Simulation summary

| Compound | Symmetry | Case | measured | Method | Calculated energy gap [eV] |
|---|---|---|---|---|---|
| Mg6MnAs2 | P-62m | +1.5% axial strain in the [0001] direction | - | HSE12s | 0.00 |
| TaCu | Cmme | at the lattice parameters of TaAu | - | r2SCAN+rVV10 | 0.00 |
| tetragonal AgInSe2 | - | - | band gap = 1.24 eV (chalcopyrite, direct) | B1WC | 0.85 |
| MgCd2ZnSe4 | P-42m | - | - | HSE06 hybrid DFT | 2.12 |
| Ta2WGe2 | P4/mbm | -1.5% biaxial strain in the (001) plane | - | WC | 0.00 |
| BaCu2SnGe | I4mm | biaxially strained by +2.4% in the (001) plane, cell otherwise fixed | - | DFT (PBEsol) | 0.00 |
| NiTe | I4/m | - | - | HSE06 hybrid DFT | 0.00 |
| SnSSe | P63mc | - | SnSSe (alloy, P-3m1): band gap = 1.59 eV (nanostructure, diffuse reflectance) | r2SCAN+rVV10 | 1.03 |